mBJ run on RbIrF6 in R-3m finished: maximum local spin moment = 1.514 Bohr magnetons
PBEsol run on Rb2KHoF6 in I4/m finished: maximum local spin moment = 3.858 Bohr magnetons
r2SCAN run on TiF3Cl in Pm-3m finished: maximum local spin moment = 0.444 Bohr magnetons
HSE06 run on 1T-CrS2 finished: maximum local spin moment = 2.857 Bohr magnetons
AM05+U run on NpF3 in P6_3/mmc finished: maximum local spin moment = 4.041 Bohr magnetons
r2SCAN run on TaV2MoO6 in R3, (0001)-plane biaxial strain: +0.8% finished: maximum local spin moment = 1.847 Bohr magnetons, ⟨σ∥⟩ (tension positive) = 1.358 GPa
M06 run on ScCr2AlO6 in R3, +1.6% strain applied along the [0001] axis finished: maximum local spin moment = 3.006 Bohr magnetons
PBEsol run on LiLa2FeO6 in R-3, under uniaxial strain of +1.5% in the [0001] direction, other dimensions fixed (remark: not the ground state) finished: maximum local spin moment = 2.292 Bohr magnetons, ΔE vs. the undeformed cell = 1.730 meV per atom, tension-positive uniaxial stress = 3.726 GPa
MVS run on MgMn2SnO6 in R3 finished: maximum local spin moment = 4.244 Bohr magnetons
HSE06 run on HfFeRhIn in F-43m, at the lattice parameters of HfFeRhAl finished: maximum local spin moment = 0.001 Bohr magnetons
DD-RSH-CAM run on MgMnF6 in P312 finished: maximum local spin moment = 3.101 Bohr magnetons
vdW-DF-cx run on BaFeCoO6 in P312, under 1.5 GPa finished: maximum local spin moment = 2.023 Bohr magnetons
rVV10 run on C4H8CuN2O4 in P2_1/c, under 6 GPa finished: maximum local spin moment = 0.607 Bohr magnetons
r2SCAN run on MnFeO2F2 in Pmc21 finished: maximum local spin moment = 4.070 Bohr magnetons
HSE06+D3(BJ) run on VPtS3Se in P3m1, ferromagnetic configuration finished: maximum local spin moment = 1.319 Bohr magnetons
mBJ run on Cs2NaFeClF5 in I4mm finished: maximum local spin moment = 4.237 Bohr magnetons
PBEsol+SOC run on LiCrS2 in P-3m1, at the lattice parameters of LiCrSe2 finished: maximum local spin moment = 2.944 Bohr magnetons, highest atom-resolved orbital moment mL in absolute value = 0.023 Bohr magnetons [experiment: unstrained LiCrS2 (P-3m1): ordered moment 2.26 μB (for Cr, by neutron scattering)]
rMS-RPBEl run on Cs2FeBrF6 in I4/mmm, +2.4% strain applied along the [110] axis finished: maximum local spin moment = 2.762 Bohr magnetons
PBEsol run on Sr2RuZrO6 in P4/mmm (remark: doubtful) finished: maximum local spin moment = 1.242 Bohr magnetons
BEEF-vdW run on Zr2TiVS8 in P-3m1, under 4 GPa finished: maximum local spin moment = 1.162 Bohr magnetons
HISS run on MoAgCl6 in R-3, +2% strain applied along the [1-100] axis finished: maximum local spin moment = 0.805 Bohr magnetons
HSE06 run on NaCrTe2 in R-3m, at the lattice parameters of AgCrTe2 finished: maximum local spin moment = 3.358 Bohr magnetons
PBEsol run on CuV2O6 in P-1, -1% strain applied along the [001] axis finished: maximum local spin moment = 0.561 Bohr magnetons, ΔE vs. the undeformed cell = 0.270 meV per atom, tension-positive uniaxial stress = -0.627 GPa [experiment: CuV2O6 (P-1): ordered moment 0.72 μB (for Cu, assuming one of two possible magnetic structures, extrapolated to 0 K, by neutron diffraction, on a powder)]
HSE06 run on Ba2SrRuS6 in I4/m, under 3 GPa finished: maximum local spin moment = 0.000 Bohr magnetons